DFT results

Compound & Symmetry & System & Functional & Result & observed \\
\hline
Cd₅S₂Se₃ & I4/mmm, #139 & - & hybrid DFT (HSE06) & calculated smallest direct gap 1.467 eV & - \\
fergusonite LuNbO₄ & - & +1.5% (001) biaxial strain & hybrid DFT (HSE06) & calculated smallest direct gap 5.415 eV; median optical excitation energy 9.981 eV & - \\
chalcopyrite ZnSnP₂ & I-42d, #122 & +2% (110) biaxial strain & DFT (r2SCAN) & calculated smallest direct gap 0.948 eV & ZnSnP2 (chalcopyrite, I-42d): band gap 1.45 eV (300 K, direct, undoped) \\
LiAg₂PSe₄ & I-4, #82 & at the lattice parameters of LiAg₂SbSe₄ & DFT (r2SCAN) & calculated smallest direct gap 1.397 eV & - \\
Li2MgCl4 & Cmmm & - & ωB97X & calculated smallest direct gap 12.24 eV & - \\
delafossite AgInO₂ & - & - & M06-SX & calculated smallest direct gap 2.942 eV & smallest direct gap 3.0 eV (3-layer polytype, powder, diffuse reflectance) \\
Sr₄Sb₂S & I4/mmm, #139 & - & HSEsol & calculated smallest direct gap 1.484 eV & - \\
NaCuCdS₂ & P3m1, #156 & under 1.5 GPa pressure & r2SCAN+rVV10 & calculated smallest direct gap 0.538 eV & - \\